The neutral Te_Ca defect in Ca2TeO5 (space group C2/c, #15) (32-atom cell) was studied in BEEF-vdW, where its calculated max. energy gap near EF equals 1.270 eV and its calculated electronic gap between occupied and empty levels equals 1.270 eV. Within HLE17, Mg3Sn5O8 (space group Cmm2, #35) (remark: doubtful) is found to have a direction-averaged hole mass mh (harmonic mean) of 0.823 m₀. Within evGW@r2SCAN, Cs2NaLi3As2 (space group Pm) is found to have a calculated max. energy gap near EF of 1.425 eV and a calculated electronic gap between occupied and empty levels of 1.425 eV. Within BEEF-vdW, Zr3TiCo4Ni4Zn4 (space group I-42m, #121) (remark: doubtful: it includes the strain energy of another functional's geometry) is found to have an E_f of -0.3 eV/atom. The Mo_Cr defect in C11b Cr2Al (space group I4/mmm, #139) (5.56% Mo) was studied in GGA-PBEsol, where its DOS near EF (about ±0.4 eV) equals 0.775 states/eV per atom. The Au_Sn defect in chalcopyrite ZnSnP2 (space group I-42d, #122) (1 in 8) was studied in SCAN, where its calculated max. energy gap near EF equals 0.765 eV and its calculated electronic gap between occupied and empty levels equals 0.000 eV. Experiment gives undoped ZnSnP2 (I-42d) a band gap of 1.69 eV (295 K, band-to-band photoluminescence). A (110)-oriented surface of MgZn2Te3 (space group C222_1, #20) (5.9 Å film) was studied in AM05, where its electron affinity (EA) equals 3.3 eV. A neutral Hf vacancy (next to 2 Hf, 4 In and 8 Zn) in Hf2Zn3In (space group Fmmm) (36-atom cell, from the pure elements) was studied in PET-OMAD-S (machine-learned potential), where its formation energy E_f equals 1.6 eV.